Computed values

Calculations on Ge3SeTe2 in P-3m1 with PET-OMat-S (machine-learned potential) yield an atomic volume of 25.6 Å3/atom.
Calculations on Tl3Br2I in P-6m2 with HSE06@PBE yield a theoretical bandgap energy of 2.18 eV.
With PBEsol, we obtain for Ru₃LaSiSb in #187 (+0.8% axial strain in the [11̄00] direction) an atomic volume of 18.1 Å3/atom.
Calculations on the zirconium beryllium silicide ZrBeSi in #194 with revTPSS yield an atomic volume of 14.3 Å3/atom.
With PBE+D3(BJ), we obtain for the zirconium platinum selenide ZrPt₃Se₈ in #10 (under 6 GPa) a near-Fermi-level density of states (DOS, window half-width ≈ 0.4 eV) of 0.298 states/eV per atom.
With PBEsol, we obtain for a sheet of In5GaTe2Se4 an orientationally averaged effective hole mass (harmonic average) of 0.231 m_0.
With PBE, we obtain for ordered Cd₀.₅Zn₀.₅Se₀.₅S₀.₅ in #25 a lattice parameter a of 4.075 Å, a b of 4.123 Å, a c-axis length of 5.885 Å, a mass density of 4.850 g/cc, an average distance from each atom to its closest neighbor of 2.463 Å and a shortest Zn–neighbor distance in the first coordination shell of 2.399 Å.
With r²SCAN, we obtain for ordered Sn₀.₂₅Ge₀.₃₇₅Si₀.₃₇₅ in #8 a shortest Sn–neighbor distance in the first coordination shell of 2.566 Å and a distance from Sn to its farthest first-shell neighbor of 2.714 Å.
With SevenNet-0 (machine-learned potential), we obtain for ordered Ge₁.₅Si₁.₅N₄ in #5 (-1.6% equibiaxial strain in (001)) an E(ε) − E(0) of 7.920 meV atom⁻¹ and a mean biaxial stress (tension positive) of -7.619 GPa.
With PBE+D3(BJ), we obtain for ZrS2 in P-3m1 (-0.75% biaxial strain in the (0001) plane) an E(ε) − E(0) of 1.327 meV atom⁻¹ and a mean biaxial stress (tension positive) of -1.240 GPa.
Calculations on the gallium vanadium telluride GaVTe₄ in #10 with PBE yield a near-Fermi-level density of states (DOS, window half-width ≈ 0.4 eV) of 0.585 states/eV per atom and a maximum site-projected spin moment of 1.203 μ_B.
With PW91, we obtain for cubic Laves phase W₂Zr (-1.2% equibiaxial strain in (001)) an atomic volume of 18.5 Å3/atom. Experimentally, unstrained W2Zr (Fd-3m) has a volume of 18.51 Å³/atom (diffraction).